{"compound": "Ta3W2Cr3N4", "space_group": "P4mm", "method": "PET-OMAD-S (machine-learned potential)", "V/N [Å³/atom]": 11.1}
{"compound": "α-BFO", "system": "+1.5% equibiaxial strain in (0001)", "method": "DFT-r2SCAN", "lattice constant a [Å]": 5.658, "c-axis lattice parameter [Å]": 13.71, "density [g/cm^3]": 8.199, "nearest-neighbor distance averaged over all atoms [Å]": 2.021, "d_min(Bi–first shell) [Å]": 2.275, "longest Bi bond length in the first coordination shell [Å]": 2.540, "measured": "unstrained BiFeO3 (R3c): density = 8.37 g/cm³; unstrained BiFeO3 (rhombohedral, R3c): a = 5.563, c = 13.829 Å (ceramic, X-ray diffraction)"}
{"compound": "TaAs2 (tantalum diarsenide)", "space_group": "C2/m", "system": "+1.6% equibiaxial strain in (010)", "method": "DFT-PBEsol", "elastic strain energy [meV/atom]": 9.042, "direction-averaged in-plane stress σip (positive for tension) [GPa]": 5.077}
{"compound": "MgCdTe2", "space_group": "P-4m2", "system": "uniaxial strain ε = -2.4% along [001]", "method": "HSE06@PBE", "theoretical bandgap [eV]": 2.06}
{"compound": "CuNi", "space_group": "P-6m2", "method": "DFT (LDA)", "V/N [Å³/atom]": 10.4}
{"compound": "InGa2N2As", "space_group": "P3m1", "method": "PET-OMat-S (machine-learned potential)", "remark": "without LO-TO splitting", "highest-frequency Γ mode without LO–TO splitting [1/cm]": 598}
{"compound": "NbWS2Se2", "space_group": "P-6m2", "system": "uniaxial strain ε = -1.5% along [11-20]", "method": "GFN1-xTB (tight binding)", "theoretical bandgap [eV]": 0.00}
{"compound": "MnCr2O4", "space_group": "F-43m", "system": "+1% biaxial strain in the (001) plane", "method": "DFT-PBEsol", "density [g/cm^3]": 5.029, "nearest-neighbor distance averaged over all atoms [Å]": 1.986, "d_min(O–first shell) [Å]": 1.981, "longest O bond length in the first coordination shell [Å]": 2.010, "out-of-plane strain ε⊥ for the (001) orientation [%]": -1.219, "measured": "unstrained MnCr2O4 (spinel, Fd-3m): density = 4.9 g/cm³ (X-ray density)"}
{"compound": "CuGaC", "space_group": "F-43m", "method": "BLYP", "average DOS within approximately ±0.2 eV of the Fermi level [states/eV per atom]": 0.102}
{"compound": "MgHgSeTe", "space_group": "P3m1", "method": "DFT-HSE06", "theoretical bandgap [eV]": 0.99}
{"compound": "NiAs-type RhBi", "space_group": "P63/mmc", "method": "DFT-r2SCAN", "V/N [Å³/atom]": 21.1, "measured": "volume = 20.55 Å³/atom (diffraction)"}
{"compound": "Ti2Mo2CN", "space_group": "Imm2", "method": "DFT-PBEsol", "lattice constant a [Å]": 4.179, "b-axis lattice constant [Å]": 4.201, "c-axis lattice parameter [Å]": 8.367, "density [g/cm^3]": 7.091, "nearest-neighbor distance averaged over all atoms [Å]": 2.030, "d_min(N–first shell) [Å]": 1.989}
{"compound": "YMnBi2", "space_group": "I4/mmm", "system": "+4.5% equibiaxial strain in (100)", "method": "DFT-PBE", "total magnetic moment per atom [μB/atom]": 1.01}
{"compound": "PbSi3C4", "space_group": "P-43m", "method": "DFT-r2SCAN", "reciprocal of the direction-averaged inverse hole effective mass [m_e]": 0.605}
{"compound": "Ti3MoRuCo", "space_group": "P4mm", "system": "-0.5% biaxial strain in the (001) plane", "method": "DFT-PBE", "lattice constant a [Å]": 3.063, "c-axis lattice parameter [Å]": 9.259, "density [g/cm^3]": 7.640, "nearest-neighbor distance averaged over all atoms [Å]": 2.644, "d_min(Mo–first shell) [Å]": 2.679, "longest Mo bond length in the first coordination shell [Å]": 2.703}
{"compound": "Li2HfMoO6", "space_group": "C2", "system": "-0.8% biaxial strain in the (010) plane", "method": "PBE0@PBE", "theoretical bandgap [eV]": 5.18}
{"compound": "Ta2HfSi6", "space_group": "C222", "method": "MACE-MPA-0 (machine-learned potential)", "remark": "without LO-TO splitting", "highest-frequency Γ mode without LO–TO splitting [1/cm]": 371}
{"compound": "hexagonal close-packed aluminum", "method": "DFT-PBEsol", "bulk modulus B0 [GPa]": 79, "measured": "Al (Fm-3m): bulk modulus = 70 GPa (typical value)"}
{"compound": "Fe5CoB6", "space_group": "Amm2", "system": "+3.6% biaxial strain in the (100) plane", "method": "WC", "theoretical bandgap [eV]": 0.00}
{"compound": "Ba2NbZrO6", "space_group": "P4/mmm", "method": "DFT-PBEsol", "V/N [Å³/atom]": 14.2}
{"compound": "NiCu2Al", "space_group": "R-3m", "system": "uniaxial strain ε = +2.25% along [0001]", "method": "vdW-DF-cx", "average DOS within approximately ±0.2 eV of the Fermi level [states/eV per atom]": 0.613, "mean Fermi velocity ⟨vF⟩ [10⁵ m/s]": 4.468, "elastic strain energy [meV/atom]": 4.341, "uniaxial tensile stress (negative in compression) [GPa]": 4.971}
{"compound": "cubic SZO", "space_group": "Pm-3m", "method": "rigid-ion Morse (force field)", "structural energy difference relative to the Cmcm form [meV/atom]": 18.29}
{"compound": "AlTaO4 (aluminium tantalate)", "space_group": "Cmc2_1", "method": "PBEsol0", "theoretical Eg^dir [eV]": 5.606}
{"compound": "Hf3ZrS8", "space_group": "P-4m2", "method": "DFT-PBEsol", "theoretical bandgap [eV]": 0.63}